DFT results

At the B3LYP level, hauerite (MnS2) shows a bulk modulus of 60 GPa. In experiments on it, the bulk modulus is 65.9 GPa (pyrite, powder, 300 K, synchrotron XRD in diamond anvil cell).
At the B3LYP level, B3NO10Pb3 (space group Pnma) shows a ΔH_f of -1.7 eV atom⁻¹.
At the r2SCAN+rVV10 level, O3-LiO2V shows a V spin moment of 1.40 Bohr magnetons.
According to revTPSS, rutile MgF2 (space group P42/mnm) has an elastic constant C33 of 196 GPa, an elastic constant C44 of 53.1 GPa and an elastic constant C66 of 93.1 GPa. Experimentally, it has a C33 of 199 GPa (tetragonal, single crystal, 298 K), a C44 of 55.2 GPa (single crystal, 298 K, ultrasonic pulse) and a C66 of 95.5 GPa (tetragonal, single crystal, 298 K).
At the rVV10 level, orthorhombic B2Os shows an elastic constant C33 of 732 GPa, an elastic constant C44 of 190 GPa and an elastic constant C66 of 190 GPa.
According to BLYP, S3SnZr (space group Pnma) (remark: it relaxed far from the starting structure) has a V/N of 33 Å³/atom. Measurements on S3SnZr (Pnma) find a volume of 23.63 Å³/atom (295 K, diffraction).
According to OFR2, NaCl-type STh has a V/N of 23 Å³/atom. As measured, it has a volume of 22.80 Å³/atom (diffraction).
At the BEEF-vdW level, rock-salt LaTe shows an elastic constant C33 of 134 GPa, an elastic constant C44 of 8.7 GPa and an elastic constant C66 of 8.7 GPa.
At the HSE06+D3 level, orthorhombic As2O5 shows a calculated energy gap of 4.0 eV.
At the DFT-HSE06 level, monoclinic GaSe2Tl (based on the r²SCAN-rVV10 crystal structure) shows a calculated energy gap of 1.8 eV. As measured, it has a band gap of 1.93 eV (indirect).
At the r2SCAN0 level, AgSbO3 (space group Fd-3m) shows a calculated minimum direct band gap of 3.46 eV. Measurements on AgSbO3 (Fd-3m) find a band gap of 2.3 eV (powder, spectroscopic ellipsometry).
At the DFT-r2SCAN level, TiP-type CMo shows an effective isotropic shear modulus μ of 141 GPa, a Young's modulus of a randomly oriented polycrystal of 372 GPa, an isotropic Poisson's ratio of 0.322, an elastic constant C11 of 537 GPa, an elastic constant C12 of 166 GPa and an elastic constant C13 of 315 GPa. Experiment gives CMo (hexagonal) a Poisson's ratio of 0.204.
According to DFT-PBEsol, ZnIn2Te4 (space group I-4) has a ΔH_f of -0.3 eV atom⁻¹.
According to BEEF-vdW, NaSi3BO8 (space group P-1) has an effective isotropic shear modulus μ of 49.4 GPa, a Young's modulus of a randomly oriented polycrystal of 122 GPa, an isotropic Poisson's ratio of 0.232, an elastic constant C11 of 219 GPa, an elastic constant C12 of 16.0 GPa and an elastic constant C13 of 48.8 GPa.
At the revPBE level, monoclinic Ga2S3 (remark: without LO-TO splitting) shows a highest optical phonon frequency at Γ of 379 1/cm. Experiment gives Ga2S3 (Cc) a highest zone-centre phonon of 411 cm⁻¹ (powder, infrared spectroscopy).
According to G0W0@HSE06, 3R-AgInO2 (using the r²SCAN-relaxed structure) has a calculated energy gap of 2.3 eV. Experimentally, it has a band gap of 2.1 eV (3-layer polytype, powder, diffuse reflectance).
According to HSE06+D3, hexagonal InO3Y (space group P6_3cm) (remark: of the electrons alone, at long wavelengths) has a refractive index (RI) of 1.94 and an optical birefringence of 0.0242.
According to optB86b-vdW, cubic BAs (space group F-43m) has a V/N of 14 Å³/atom. In experiments on BAs (F-43m), the volume is 13.63 Å³/atom (diffraction).
At the revTPSS level, MnGeP2 (space group I-42d) (remark: in its own antiferromagnetic order) shows a magnetic moment per atom of 0.0 μB/atom.
At the r2SCAN+U level, perovskite GdMnO3 shows a magnetic moment per atom of 0.6 μB/atom.
According to vdW-DF3-opt2, CeTe3 (space group Cmcm) has a lattice parameter a of 4.397 Å, a cell length b of 25.371 Å and a c-axis length of 4.403 Å. In experiments on CeTe3 (Cmcm), b = 26.02 Å (single crystal, X-ray diffraction, on the paper's own axes).
At the B3LYP level, CoP3 skutterudite shows a bulk modulus of 133 GPa. In experiments on it, the bulk modulus is 152 GPa (skutterudite).
At the LAK level, potassium red bronze (KMo3O9) shows a calculated minimum direct band gap of 0.68 eV.
At the DFT-HSE06 level, lithiophilite (LiMnO4P) (structure optimized with r2SCAN+U) (remark: on the structure from r²SCAN+U, of the electrons alone, at long wavelengths) shows a refractive index (RI) of 1.67 and an optical birefringence of 0.0142. Experimentally, LiMnO4P (Pnma) has a refractive index of 1.673 (at 589 nm, greatest principal value) and a size of the birefringence of 0.014 (lithiophilite, at 589 nm, approximate maximum birefringence).